Computed values

When hexagonal MgCdZnTe3 in No. 186 is calculated with r²SCAN, the me* is 0.13 m₀.
When orthorhombic Cd5MgSTe5 in No. 25 is calculated with HSE, the calculated energy band gap is 1.7 eV.
When cubic LiNbCoAl in No. 216 is calculated with mBJ, the me* is 0.23 m₀.
We ran r²SCAN on monoclinic MoW5Ir4Ni2 in No. 8 (-1.2% biaxial strain in the (001) plane) and found that its density of states N(E) averaged over approximately EF ± 0.4 eV is 0.697 states/eV per atom, its E_strain is 5.675 meV atom⁻¹ and its average in-plane stress (σxx + σyy)/2 (tensile > 0) is -5.361 GPa.
We ran r2SCAN+rVV10 on orthorhombic Ti3Pt3Ge2Si in No. 44 and found that its calculated lowest direct band-gap energy E_dir is 1.271 eV.
We ran WC on tetragonal TaFe6Ga in No. 123 and found that its net magnetic moment μ is 1.4 μ_B/atom.
As measured, unstrained Pb3O4 (P42/mbc) has a volume of 18.20 Å³/atom (293 K, diffraction). When minium (Pb3O4) (+2% biaxial strain in the (100) plane) is calculated with SevenNet-0 (machine-learned potential), the volume is 20 Å³ per atom.
We ran rSCAN on monoclinic Sr2GeS3 in No. 15 and found that its median optical transition energy is 5.127 eV.
We ran HSE on monoclinic Ti5Co2 in No. 15 (-1% uniaxial strain along [010]) and found that its calculated energy band gap is 0.0 eV.
When Sc3Hf2TaCo6 in Cmmm is calculated with r2SCAN+rVV10, the ΔEf is -0.4 eV/atom.
We ran r2SCAN+D3(BJ) on monoclinic Si3CSe8 in No. 5 and found that its ΔEf is -0.1 eV/atom.
When tetragonal Pb2ZnSe2Te in No. 119 (on the lattice of Cd2ZnSe2Te) is calculated with GGA-PBEsol, the average nearest-neighbor distance is 2.561 Å and the average nearest-neighbor distance at the 4-coordinate Pb site is 2.814 Å.